crystal & symmetry & system & functional & remark & result & experiment \\
\hline
scheelite-type barium tungstate & I4$_{1}$/a & - & r²SCAN, corrected for spin-orbit coupling & - & formation enthalpy -2.87 eV per atom & formation enthalpy -1703 kJ/mol (298 K) \\
LiSrAl3N4 & P-1 & - & r²SCAN+D4 & - & formation enthalpy -1.41 eV per atom & - \\
B20 AlPt & - & - & PBE+D3 & - & lattice constant a 4.862 Å & a = 4.866 Å (FeSi type) \\
tarapacaite (potassium chromate) & - & - & optB88-vdW & - & calculated min. direct gap 2.92 eV & - \\
cadmium chloride (CdCl$_{2}$) & R-3m & - & vdW-DF-cx & - & average volume per atom 25.1 Å³/atom & volume 24.94 Å³/atom (diffraction) \\
calcium tantalum oxynitride (CaTaO$_{2}$N) & Pmc2$_{1}$ & - & r²SCAN & - & formation enthalpy -2.67 eV per atom & - \\
hexagonal erbium disilicide & - & - & revPBE+D3 & - & average volume per atom 17.7 Å³/atom & - \\
Lu2O3 & Ia-3 & - & vdW-DF-cx & - & average volume per atom 13.8 Å³/atom & volume 14.04 Å³/atom (diffraction) \\
platinum (Pt) & Fm-3m & - & r²SCAN+rVV10 & - & lattice constant a 3.925 Å & a = 3.91 Å (fcc, X-ray diffraction) \\
KGaSnSe4 & I222 & on the r2SCAN+rVV10 structure & DD-r²SCANH with spin-orbit coupling & - & calculated min. direct gap 3.21 eV & KGaSnSe4 (γ, cubic, Pa-3): band gap 2.1 eV \\
alpha-BiB3O6 & C2 & - & r²SCAN+rVV10 & - & calculated min. direct gap 4.75 eV & - \\
lanthanum calcium oxyborate (Ca$_{4}$LaO(BO$_{3}$)$_{3}$) & Cm & - & PBE0 & - & formation enthalpy -3.09 eV per atom & - \\
barium titanium germanate (Ba$_{2}$TiGe$_{2}$O$_{8}$) & Cmm2 & - & PBE0 & of the electrons alone, at long wavelengths & real part of the refractive index 1.76; birefringence 0.0161 & - \\
C14 Laves phase NbFe2 & P63/mmc & - & r²SCAN+D3 & - & spin moment per Nb atom 0.27 Bohr magnetons; spin moment per Fe atom 2.57 Bohr magnetons & - \\
europium monoxide (EuO) & Fm-3m & - & DFT-LDA & - & elastic constant C$_{33}$ 276 GPa; elastic constant C$_{44}$ 61.4 GPa; elastic constant C$_{66}$ 61.4 GPa & C44 54.2 GPa (single crystal, 78 K, ultrasonic velocities) \\
KSbSe$_{2}$ & P-1 & - & r²SCAN & - & formation enthalpy -0.82 eV per atom & - \\
FeSi-type osmium monosilicide & P2$_{1}$3 & - & HSE06, corrected for spin-orbit coupling & - & calculated energy gap 0.77 eV & band gap 0.34 eV (direct) \\
β-Ge3N4 & P63/m & - & GGA-PBE & - & average volume per atom 12.7 Å³/atom & - \\
C15 Ir$_{2}$Y & - & - & BLYP & - & lattice constant a 7.692 Å & a = 7.524 Å (diffraction) \\
TiAg$_{2}$Cs$_{2}$S$_{4}$ & P4$_{2}$/mcm & - & HSE & - & calculated min. direct gap 2.98 eV & - \\
β-silver iodide & - & cell and ions relaxed in r2SCAN+rVV10 & CAM-B3LYP & - & calculated min. direct gap 5.13 eV & band gap 2.8 eV \\
russellite bismuth tungstate & - & - & vdW-DF2 & - & lattice constant a 5.689 Å; lattice parameter b 17.013 Å; cell length c 5.732 Å & a = 5.441, b = 16.44, c = 5.47 Å (298 K, powder XRD, on the paper's own axes) \\
rhombohedral antimony telluride & R-3m & - & r²SCAN+rVV10, at 300 K with vibrations & - & average volume per atom 33.3 Å³/atom & volume 31.97 Å³/atom (302 K, diffraction) \\
chalcopyrite silver aluminum selenide & I-42d & single point on the r2SCAN geometry & G0W0 from r²SCAN, plus r²SCAN's shift by spin-orbit coupling & - & calculated energy gap 2.57 eV & band gap 2.7 eV (powder, diffuse reflectance) \\